DFT results

* LaY<sub>2</sub>Ga (Pmm2): hybrid DFT (HSE06) (remark: doubtful: it includes the strain energy of another functional's geometry) E<sub>form</sub> -0.21 eV atom⁻¹
* MgCdZn2S4 (I-42m), +0.75% uniaxial strain along [110]: PET-OMAD-S+D3(BJ) (machine-learned potential) ΔE vs. the undeformed cell 0.232 meV/atom, σ<sub>uniaxial</sub> (tensile > 0) 0.488 GPa
* Ba<sub>4</sub>Ge<sub>2</sub>SeS<sub>7</sub> (P1): hybrid DFT (HSE06) calculated min. direct gap 3.262 eV
* InGa<sub>3</sub>As<sub>4</sub> (Pmm2), (010) in-plane biaxial strain of -0.5%: DFT (LDA) average volume per atom 23.3 Å³/atom
* TiPdAg<sub>2</sub> (Pmmn): SCAN (remark: doubtful: it includes the strain energy of another functional's geometry) E<sub>form</sub> -0.23 eV atom⁻¹
* Pt<sub>2</sub>Pd<sub>3</sub> (I4/mmm), (110) in-plane biaxial strain of +1.5%: hybrid DFT (HSE06) (remark: without LO-TO splitting) highest phonon wavenumber at q = 0 (without LO–TO splitting) 199 1/cm
* NaLiCu<sub>2</sub>Br<sub>4</sub> (I222): DFT-PBEsol (remark: doubtful: it relaxed to a cell whose proportions differ from the given one's by over 8%) average volume per atom 24.6 Å³/atom
* Ruddlesden–Popper Sr<sub>3</sub>Ti<sub>2</sub>O<sub>7</sub>: vdW-DF-C09 calculated energy gap 1.93 eV; vs expt.: band gap 3.44 eV (powder, 295 K, diffuse reflectance)
* Rb2O (P42/mnm): hybrid DFT (HSE06) calculated energy gap 1.30 eV
* PtAuBi<sub>3</sub> (P2<sub>1</sub>/m): DFT-PBEsol compression modulus 66 GPa
* Pb<sub>2</sub>AlNbO<sub>6</sub> (Fm-3m): hybrid DFT (HSE06) density 8.731 g/cm³, average nearest-neighbor distance 2.103 angstrom, a-axis length 7.827 angstrom, average distance from the Pb site to its 12 nearest neighbors 2.767 angstrom
* SrP<sub>2</sub>O<sub>6</sub> (P-31m): PET-MAD-S 1.6 (machine-learned potential) average volume per atom 10.9 Å³/atom; vs expt.: SrP2O6 (P21/c): volume 13.76 Å³/atom (diffraction)